DFT results

C24H16S2 in P21/c was studied in rVV10, where its theoretical energy band gap equals 1.68 eV.

NbW2S6 in Cm was studied in r²SCAN, where its density of electronic states g(E) within roughly 0.2 eV on either side of the Fermi level equals 0.307 states/eV per atom.

Within r2SCAN+D3(BJ), CO₂-III in Cmce (external pressure of 6 GPa) (remark: without LO-TO splitting) is found to have a highest-frequency Γ mode without LO–TO splitting of 2417 1/cm. Measurements on CO2 (alpha-CO2 (cubic), Pa-3) find a highest zone-centre phonon of 2344 cm⁻¹ (film, 65 K, infrared transmission spectroscopy).

Within HSE06, hexagonal Na₃Ba₃As₂Bi in P6̄2m (external pressure of 4.5 GPa) is found to have a (V − V_0)/V_0 of -11.09 %.